Computed values

## hexagonal LaH₃O₃ (0001) surface, 5.7 Å thick film
r²SCAN results
ionization potential: 5.72 eV

## Ca1 P2 Zn2 (101̄1) surface (space group P3̄m1), 6.1 Å thick film
LDA results
ionization potential: 5.04 eV
experiment: Ca1 P2 Zn2 (P-3m1): ionisation energy = 5 eV (powder, photoelectron yield spectroscopy)

## AgInS₂ (silver indium sulfide) (space group Pmn2₁), (100) facet, 6.2 Å thick film
r²SCAN results
ionization potential: 5.94 eV

## B1 C3 Sc3 (110) surface (space group P4/mmm), 4.7 Å thick film
r²SCAN results
ionization potential: 3.54 eV

## Li2 Na2 Pb1 Sb2 (101̄1) surface (space group R3̄m), 8.4 Å thick film
optB88-vdW results
ionization potential: 4.07 eV

## As1 Ga1 In2 P2 (010) surface (space group Cm), 6.1 Å thick film
HSE06 results
ionization potential: 5.53 eV

## Cd4 S1 Se3 (010) surface (space group C2/m), 3.9 Å thick film
r2SCAN+SOC results
ionization potential: 5.49 eV

## Br6 Sn1 Zr1 (112̄0) surface (space group R3̄), 13.6 Å thick film
r²SCAN results
remark: doubtful: the cells may differ in a second way, such as a distortion that only some of them made, so their differences needn't come from the stated change
ionization potential: 7.09 eV

## Br3 Rb1 V1 (101̄0) surface (space group P6₃/mmc), 6.3 Å thick film
HSE06 results
ionization potential: 4.62 eV

## Ga1 In3 P2 Sb2 (112̄0) surface (space group R3m), 8.6 Å thick film
LDA results
ionization potential: 5.05 eV

## Zn2Ge3O8 (space group C2/m), (100) surface, 4.8 Å film
HSE06 results
ionization potential: 7.34 eV

## O3 Sr1 Tc1 (100) surface (space group C2/m), 6.1 Å thick film
r2SCAN+D3(BJ)-ATM results
ionization potential: 3.35 eV

## Cd3 S2 Se3 Zn2 (112̄0) surface (space group R3m), 4.1 Å thick film
optPBE-vdW results
ionization potential: 6.04 eV

## As1 Rh1 Te1 (010) surface (space group Pca2₁), 12.3 Å thick film
BEEF-vdW results
ionization potential: 5.10 eV

## F6 Sr1 Zn2 (112̄0) surface (space group P3̄1m), 8.0 Å thick film
r²SCAN results
ionization potential: 7.97 eV

## hexagonal lanthanum bromide (0001) surface, 11.1 Å thick film
sX-LDA results
ionization potential: 7.33 eV